Simulation summary

With DFT (r2SCAN), we obtain for Ca2Ni (P-3m1) a maximum local magnetic moment of 0.13 Bohr magnetons, a spontaneous magnetization of 0.01 T, an absolute DOS spin polarization at E_F of 18 % and a ferromagnetic stabilization energy relative to the lowest competing magnetic order of 1.5 meV per magnetic atom. With hybrid DFT (HSE06), we obtain for AuCs₂Sb (#63) a calculated bandgap energy of 1.69 eV. With DFT (r2SCAN), we obtain for CdK₄P₂ (#166) an atomic volume of 36.1 Å³/atom. With DFT (r2SCAN), we obtain for TaMoNi6 (Pmm2) an atomic volume of 11.8 Å³/atom. With hybrid DFT (HSE06), we obtain for Cs₂F₆KTl (#225) a calculated bandgap energy of 5.85 eV. Calculations on Cr2CF2 (R3m) with r2SCAN+rVV10 yield a formation energy from the elements of -1.55 eV/atom. With r2SCAN+U, we obtain for MnTi(BO3)2 (R-3) a crystal density of 3.82 g/cm^3. With DFT (r2SCAN), we obtain for KPb₂Pd₂ (#139) an atomic volume of 27.1 Å³/atom. Calculations on PdIrF8 (Imm2) with DFT-PBE yield a crystal density of 5.19 g/cm^3, a ΔE vs. competing phases of 67 meV/atom and an atomisation energy per atom of 3.35 eV/atom. With r2SCAN+U, we obtain for CoLa₄LiO₈ (#12) a formation energy from the elements of -3.18 eV/atom. Calculations on I₂Pt₂Se (#119) with r2SCAN+rVV10 yield an atomic volume of 27.9 Å³/atom. With r2SCAN+rVV10, we obtain for S₄W (#8) (without spin polarization) an atomic volume of 20.7 Å³/atom. With DFT (r2SCAN), we obtain for CsS₂Tb (#140) an atomic volume of 33.2 Å³/atom. With r2SCAN+rVV10, we obtain for CCl₂F₆Si (#4) a formation energy from the elements of -2.25 eV/atom. Calculations on Ir₂LuPa (#14) with DFT-PBEsol yield a crystal density of 16.47 g/cm^3 and a DOS at E_F of 0.79 per eV per atom. Calculations on AgO₃V (#12) with DFT-PBE yield an atomic volume of 59.2 Å³/atom. In the lab, AgO3V (C2/c) shows a volume of 14.08 Å³/atom (diffraction). With DFT (r2SCAN), we obtain for Al₅Ga₄Lu₃ (#123) a formation energy from the elements of -0.47 eV/atom. Calculations on Heusler Ni2MnSb (Fm-3m) with DFT (r2SCAN) yield a maximum local magnetic moment of 3.86 Bohr magnetons, a spontaneous magnetization of 0.92 T and an absolute DOS spin polarization at E_F of 20 %. In experiments on Ni2MnSb (Fm-3m), the saturation moment per atom is 0.88 μB (L21, spontaneous magnetisation at 4.2 or 5 K). With DFT (r2SCAN), we obtain for ZrTc2 (P63/mmc) a formation energy from the elements of -0.35 eV/atom. Calculations on Cs₂Nb₂S₉Zn₃ (#1) with G0W0 with the Bethe-Salpeter equation (from r2SCAN) yield a calculated G0W0+BSE optical gap of 2.67 eV, a lowest G₀W₀-BSE excitation energy at Q = 0 of 2.67 eV and a calculated electron–hole binding energy counted in the optical gap E_opt of 0.82 eV. Calculations on KNaS (Pnma) with HSEsol yield a calculated bandgap energy of 3.61 eV. Calculations on HO₂V (#62) with DFT (r2SCAN) yield a maximum local magnetic moment of 1.53 Bohr magnetons, a spontaneous magnetization of 0.67 T, an absolute DOS spin polarization at E_F of 100 % and a ferromagnetic stabilization energy relative to the lowest competing magnetic order of 4 meV per magnetic atom. Calculations on CaO₅V₄ (#87) with DFT (r2SCAN) yield a current spin polarization along the optimal direction of 0.0 %, a max. AM spin splitting of 0.00 eV, an average AM spin splitting of 0.000 eV and an altermagnetic (AM) stabilisation energy ΔE = min(E_non-AM) − min(E_AM) of -28.8 meV per magnetic atom. With DFT-PBE, we obtain for W2B (I4/mcm) a net spin moment of 0.00 μB per atom. Calculations on Li2MgAl2Te5 (C222) (no spin) with DFT (r2SCAN) yield a crystal density of 3.94 g/cm^3 and an atomisation energy per atom of 3.23 eV/atom. Calculations on Zr5GaGe3 (Cmcm) with DFT (r2SCAN) yield an atomic volume of 19.2 Å³/atom. With r2SCAN+rVV10, we obtain for MnNPTh (#129) a formation energy from the elements of -1.49 eV/atom. Calculations on Ba₂Br₂Cu₃O₄ (#123) with r2SCAN+rVV10 yield an atomic volume of 21.0 Å³/atom. Experiment gives Ba2Br2Cu3O4 (I4/mmm) a volume of 20.31 Å³/atom (diffraction). Calculations on CsI₄KTe (#47) with hybrid DFT (HSE06) yield a calculated direct band gap of 1.85 eV. Calculations on MgMnTc2O6 (R3) with r2SCAN+U yield a maximum local magnetic moment of 4.10 Bohr magnetons, a spontaneous magnetization of 0.54 T and a ferromagnetic stabilization energy relative to the lowest competing magnetic order of -157 meV per magnetic atom. With DFT-PBE, we obtain for Ti5Nb2In2B10 (P-6m2) (no spin) a crystal density of 6.02 g/cm^3, an atomisation energy per atom of 6.49 eV/atom and a DOS at E_F of 0.24 per eV per atom. Calculations on AgCs₂F₆Ni (#51) with r2SCAN+U yield a formation energy from the elements of -2.33 eV/atom.